Calculated properties

Task: estimate the r²SCAN result for IrCu₇ [Fm-3m, cubic].
Answer: phonon-limited resistivity at 300 K 7.5 μΩ cm

Task: estimate the r²SCAN result for Y2Au2SO3 [Pm].
Answer: formation energy -2.13 eV per atom

Task: estimate the HSEsol result for Zr4B2SnGe [P-6m2] (on the lattice of Nb4B2SnGe).
Answer: density of states within about 0.2 eV of the Fermi level 0.272 states/eV per atom

Task: estimate the MACE-MPA-0 (machine-learned potential) result for BaSrLuAsO₆ [F-43m, cubic].
Answer: formation energy -2.78 eV per atom

Task: estimate the PBEsol result for LaRhP [I4₁md, tetragonal] (-2.4% uniaxial strain along [110]).
Answer: lowest optical phonon at the zone centre (negative if imaginary) 85.80 cm⁻¹

Task: estimate the MS-PBEl result for MgLaAuGa [F-43m, cubic].
Answer: volume 22.6 Å³ per atom

Task: estimate the PET-OMAD-S (machine-learned potential) result for BaPdZn2 [R3m].
Answer: volume 23.4 Å³ per atom

Q: What does HSE06 give for ordered Co₅Si₀.₅Ge₀.₅ [C2/m, monoclinic]?
A: The formation energy is -0.25 eV per atom.

Q: What does r²SCAN give for NaInS₂ [R-3m, rhombohedral]?
A: The lattice constant a is 3.820 Å, the lattice constant c is 19.86 Å, the density is 4.009 g/cm³ and the mean distance to the nearest neighbour is 2.704 Å.
Experiment gives it a = 3.803, c = 19.89 Å (diffraction).

Q: What does PET-OMAD-S (machine-learned potential) give for ordered MgS₀.₅Se₀.₅ [R-3m, rhombohedral] (at 10 GPa)?
A: The mean lattice thermal conductivity at 300 K is 12.67 W/(m K), the lattice thermal conductivity across the c axis at 300 K is 11.86 W/(m K), the lattice thermal conductivity along the c axis at 300 K is 14.29 W/(m K) and the mean lattice thermal conductivity at 300 K with a single isotope of each element is 13.37 W/(m K).

Q: What does r²SCAN+D3(BJ) give for SiGe3S4 [Cm]?
A: The bulk modulus is 29 GPa.

Q: What does PBEsol give for sodium aluminum molybdate [P-3m1, trigonal] (remark: without LO-TO splitting)?
A: The highest zone-center phonon is 993 cm⁻¹.

Q: What does PBEsol give for In₃AlAs₂Sb₂ [Cmm2, orthorhombic] (+1% uniaxial strain along [010], other dimensions held)?
A: The lowest optical phonon at the zone centre (negative if imaginary) is 41.72 cm⁻¹.

Task: estimate the rev-vdW-DF2 result for In₄SbBi₃ [P-43m, cubic] (remark: without LO-TO splitting).
Answer: highest zone-center phonon 152 cm⁻¹

Q: What does r²SCAN give for Ta₅Mo₂ [R-3m, rhombohedral]?
A: The density of states within about 0.2 eV of the Fermi level is 0.937 states/eV per atom.

Task: estimate the MACE-MPA-0 (machine-learned potential) result for MnPd₇ [Fm-3m, cubic] (on the lattice of MnFe7) (remark: without LO-TO splitting).
Answer: highest zone-center phonon 439 cm⁻¹

Task: estimate the HSE06 result for molybdic oxide [P-42₁m, tetragonal].
Answer: density 4.249 g/cm³, mean distance to the nearest neighbour 1.730 Å, lattice constant a 7.532 Å, lattice constant c 3.967 Å and mean distance from Mo to its 6 nearest neighbours 1.941 Å
Measurements on MoO3 (molybdite, orthorhombic, Pnma) find a density of 4.692 g/cm³ (294 K).

Task: estimate the r²SCAN result for Pb₃Sn₃S₂Se₄ [P-3m1, trigonal] (+2.25% uniaxial strain along [1-100]).
Answer: volume 27.7 Å³ per atom

Q: What does r²SCAN-L give for ordered Sr₀.₅Ca₀.₅O [P4/mmm, tetragonal] (at 4 GPa)?
A: The theoretical smallest direct gap is 3.490 eV.

Task: estimate the PBEsol result for Mg₄ScAg [P4/mmm, tetragonal].
Answer: lattice constant a 3.284 Å, lattice constant c 11.63 Å, density 3.311 g/cm³ and mean distance to the nearest neighbour 2.977 Å

Task: estimate the PBEsol result for Cu₂CdSiSTe₂Se [Cm, monoclinic].
Answer: formation energy -0.26 eV per atom

Task: estimate the PBEsol result for RbLiSe [P4/nmm, tetragonal].
Answer: elastic constant C33 35.48 GPa, elastic constant C44 11.42 GPa, Poisson's ratio (Hill average) 0.249, longitudinal speed of sound in a polycrystal 3.419 km/s, transverse speed of sound in a polycrystal 1.978 km/s and elastic Debye temperature 221.2 K

Task: estimate the PBEsol result for TaWGe₂Si₂ [Cmmm, orthorhombic].
Answer: longitudinal speed of sound in a polycrystal 6.167 km/s, transverse speed of sound in a polycrystal 3.865 km/s and elastic Debye temperature 518.4 K

Task: estimate the LAK result for TaNbWRu3 [Pm].
Answer: density of states within about 0.2 eV of the Fermi level 0.322 states/eV per atom